## lead mercury zinc telluride PbHgZn2Te4 (Pmm2), neutral missing tellurium atom (VTe) (next to 1 Hg, 1 Pb and 2 Zn), supercell size: 32 atoms
HSE06 hybrid DFT results
theoretical widest gap near the Fermi level: 1.454 eV
theoretical gap between filled and empty levels: 1.454 eV

## Mo2P3 (P-6m2), Se substituting for P (6-fold site), 1 in 21
r2SCAN meta-GGA results
lattice constant a: 3.322 Å
lattice constant c: 8.228 Å
mean distance from the doped site to its 6 nearest neighbours: 2.526 Å
change in volume per atom: 0.957 %

## intermetallic MgInAl(100) surface (P4/nmm), 7.7 Å thin film
DFT-LDA results
remark: doubtful
density of states within about 0.2 eV of the Fermi level: 0.516 states/eV per atom

## SrCo2GeP (I4mm)
DFT (PBEsol) results
density of states within about 0.2 eV of the Fermi level: 0.583 states/eV per atom

## In2TeSe(11-20) surface (R-3m), 8.5 Å thin film
r2SCAN meta-GGA results
mean distance to the nearest neighbour: 2.869 Å
distance between the film's outermost nuclei: 6.640 Å
shortest distance between two atoms: 2.739 Å

## strontium scandium palladium phosphide Sr2ScPd7P3 (I-4m2), neutral missing phosphorus atom (VP) (5-fold site), vs. pure elements, 26 atoms/cell
PET-OMat-S (machine-learned potential) results
defect formation energy: 2.10 eV

## BiSBr (P21/m)
PET-OMat-S+D3(BJ) (machine-learned potential) results
volume: 29.9 Å³ per atom
observed: BiSBr (Pnma): volume 26.00 Å³/atom (diffraction)

## intermetallic MgZr5ScSn (Amm2)
HISS results
theoretical band gap: 0.00 eV

## gold indium antimonide Au4InSb (P2/c), neutral indium-on-antimony antisite defect (InSb), supercell size: 24 atoms
DFT (PBEsol) results
density of states within about 0.4 eV of the Fermi level: 0.347 states/eV per atom

## rhombohedral BaBiO3, barium-site lutetium (LuBa), 1 out of 6
optPBE-vdW results
remark: doubtful: it includes the strain energy of another functional's geometry
substitution energy: -1.35 eV

## barium hafnium oxide Ba6HfO8 (Fm-3m), neutral interstitial barium (Ba_{i}), vs. pure elements, 30 atoms/cell
DFT (PBEsol) results
defect formation energy: 0.92 eV

## TiCu2Al (Fm-3m), Ga substituting for Ti, 25% Ga
SCAN results
density of states within about 0.4 eV of the Fermi level: 0.394 states/eV per atom

## orthorhombic cordierite Mg2Al4Si5O18, neutral missing aluminum atom (VAl) (site 2 of 2), supercell size: 58 atoms
evGW0@r2SCAN results
remark: doubtful
theoretical widest gap near the Fermi level: 3.018 eV

## Sc2CrF8 (C2/m)
r2SCAN+rVV10 results
largest spin moment on one atom: 3.259 μB

## intermetallic Ti3W (Cmcm), neutral missing tungsten atom (VW), 32-site supercell, μ_W at the W-rich limit
HSE06 hybrid DFT results
remark: doubtful: it includes the strain energy of another functional's geometry
defect formation energy: 0.94 eV

## Zr2N2Te (P-3m1), Hf substituting for Zr, 1 in 12
r2SCAN meta-GGA results
substitution energy: 0.05 eV

## tantalum tungsten sulfide Ta2W3S10 (P1), sulfur-site selenium (SeS) (site 10 of 10), 1 out of 20
rVV10 results
density of states within about 0.4 eV of the Fermi level: 0.355 states/eV per atom

## Ta4SnC2P, (11-20) film, about 8 Å thick (on the ordered crystal's own axes)
HSE06 hybrid DFT results
density of states within about 0.2 eV of the Fermi level: 0.378 states/eV per atom

## intermetallic NbNi2(001) surface (I4/mmm), 15.6 Å thin film
MS1 results
surface energy: 2.59 J/m²

## YSiTe3 (P-31m)
r2SCAN+rVV10 results
theoretical band gap: 1.14 eV

## YCuSTe(010) surface (P21/c), 3.7 Å thin film
r2SCAN meta-GGA results
electron affinity: 2.55 eV

## intermetallic TaVW4 (P4/mmm)
r2SCAN+SOC results
theoretical band gap: 0.00 eV

## titanium copper antimonide TiCu2Sb (P4/mmm), neutral missing titanium atom (VTi), supercell size: 32 atoms
r2SCAN+D3(BJ)-ATM results
density of states within about 0.4 eV of the Fermi level: 0.495 states/eV per atom

## CuGeAsS(11-20) surface (R3m), 5.7 Å thin film
r2SCAN meta-GGA results
density of states within about 0.2 eV of the Fermi level: 0.356 states/eV per atom